DFT results

According to r²SCAN, orthorhombic AgGaTeS in Pna2_1, no. 33 has a B_0 of 55 GPa. At the phonons alone in r2SCAN, at 300 K level, tetragonal Mg4RhCu intermetallic in I422, no. 97 (spin-orbit: if heavy) shows a resistivity due to phonon scattering at 300 K, calculated with the r2SCAN functional and any correction for spin-orbit interaction of 15.35 uOhm cm and an electron MFP at 300 K (r²SCAN, incl. SOC correction if any) of 20.0 nm. According to GGA-PBEsol, TaNb2N4 in I4/mmm has a calculated density of 9.07 g/cc and a density of states at the Fermi level of 0.23 per eV per atom. At the r²SCAN level, monoclinic manganese iron arsenide Mn5FeAs4 in C2/m, no. 12 shows a net magnetic moment μ of 0.00 μ_B/atom. At the r²SCAN level, CaMnB4 in Cmmm shows a theoretical E_g of 0.00 eV. At the HSE level, SrLa2Se2S2 in Pnma shows a net magnetic moment μ of 0.00 μ_B/atom. At the r²SCAN level, hexagonal PbPt2GaAl3O11(10-10) in P6_3mc, no. 186 shows a surface energy γ of 1.67 J/m². At the Boltzmann equation in r2SCAN+U level, CuBeO2 in P42/mmc (temperature: 300) (remark: without scattering by spins) shows an average lattice thermal conductivity at 300 K (r2SCAN+U) of 70.9 W/m-K, a minimum over directions of the lattice thermal conductivity κ_l at 300 K from Boltzmann transport using r2SCAN with a Hubbard U correction of 44.70 W/m-K and a ratio of κ_ph along the most conductive direction to that along the least conductive (300 K, Boltzmann equation, r²SCAN+U) of 1.88. According to HSE, tetragonal aluminum molybdenum nitride Al2MoN4 in I-42d, no. 122 has a theoretical E_g of 2.64 eV. At the HSE level, zincblende yttrium mononitride (temperature: 300) shows a BTE-calculated κ_latt in the direction of easiest heat flow at 300 K (DFT-HSE06) of 72.28 W/m-K, a κ_L,avg (300 K, isotopically pure, BTE, HSE06) of 72.29 W/m-K, a τ_4ph⁻¹/τ_tot⁻¹ for heat-carrying phonons at T = 300 K (HSE06, Boltzmann equation) of 2.5 %, a HSE06 BTE mean free path Λ_50 at 50% thermal conductivity accumulation at 300 K of 99.2 nm, a lattice contribution to the a-axis thermal conductivity at 300 K (HSE06 + BTE) of 72.28 W/m-K and a κ_lat along the b axis at 300 K from the phonon Boltzmann equation in HSE06 of 72.28 W/m-K. According to r²SCAN, cubic protactinium boride PaB12(100) in Fm-3m, no. 225 has a surface energy γ of 3.07 J/m². According to r2SCAN+rVV10, rhombohedral sodium tin nitride NaSnN in R3m, no. 160 has an average volume per atom of 17.3 Å^3/atom. When NaSnN (P63mc) is measured, the volume is 17.44 Å³/atom (220 K, diffraction). According to r2SCAN+rVV10, tetragonal LiGaGeSe4 in I-4, no. 82 has a formation energy from the elements of -0.69 eV/atom. At the r²SCAN level, hexagonal zirconium beryllium boride Zr3BeB5 in P-6m2, no. 187 shows a calculated density of 5.80 g/cc, a signed distance to the hull of all other phases (positive above) of 42 meV atom⁻¹, a cohesive energy of 6.66 eV/atom and a density of states at the Fermi level of 0.22 per eV per atom. According to Boltzmann equation in r2SCAN, with La's mass set to 45, orthorhombic perovskite lanthanum chromium oxide (temperature: 300, mass of: La, mass: 45.0) has a mean fractional linewidth ⟨Γ/ω⟩ at T = 300 K from the phonon BTE (r2SCAN, one element assigned a different mass) of 1.60 %, a coherence fraction κ_C/(κ_P + κ_C) at 300 K from r2SCAN BTE calculations with one element's mass modified of 7.00 %, a relative weight of four-phonon processes in the scattering of heat-conducting phonons at 300 K after changing the mass of one atomic species (r2SCAN Boltzmann transport) of 8.0 % and a Λ_50 at 300 K (phonon BTE, r2SCAN, mass of one element changed) of 26.4 nm. At the r2SCAN+rVV10 level, trigonal calcium indium sulfide Ca2InS3(10-13) in P-3m1, no. 164 shows an E_vac − E_F of 4.01 eV. According to HSE, trigonal SnGe2O6 in P-31m, no. 162 has a theoretical E_g of 3.54 eV. According to r²SCAN, trigonal lithium gallium arsenide LiGaAs in P-3m1, no. 164 has a rigidity modulus of 38 GPa and an elastic modulus of 92 GPa. At the Meep, on r2SCAN level, Al (aluminum) shows an image contrast of the mask's dense lines of 93.9 % and a reticle-induced offset in best focus between two pitches of 19.2 nm. According to Boltzmann equation in r2SCAN, with Be's mass set to 31, phe-beryllium phosphorus nitride (temperature: 300, grain: 20, mass of: Be, mass: 31.0) has an orientationally averaged lattice thermal conductivity κ_lat with boundary scattering in 20 nm grains and the mass of one element changed (r²SCAN-BTE, T = 300 K) of 9.11 W/m-K. According to GGA-PBEsol, monoclinic ScC (scandium monocarbide) in C2/c, no. 15 has an ω_log of 31.1 meV, a clean-limit London penetration depth of 116 nm, a ξ_0 (clean limit) of 56 nm, a superconducting gap anisotropy on the Fermi surface of 22 % and an electron–phonon coupling constant times mean square phonon energy of 945 meV². At the Boltzmann equation in r2SCAN+U level, monoclinic RbCrTiV2O8 in Cm, no. 8 shows a proportion of κ_lat due to intermode phonon tunnelling at 300 K (Boltzmann transport, r²SCAN+U) of 7.30 % and a mean relative phonon linewidth at 300 K (r2SCAN+U) of 3.0 %. At the isotropic Eliashberg theory in r2SCAN level, cubic hafnium zirconium nitride HfZr3N4 in Pm-3m, no. 221 shows an isotropic Migdal–Eliashberg critical temperature of 13.1 K. According to r2SCAN+rVV10, rhombohedral Mg3B2O2 in R-3m, no. 166 has an average volume per atom of 9.4 Å^3/atom.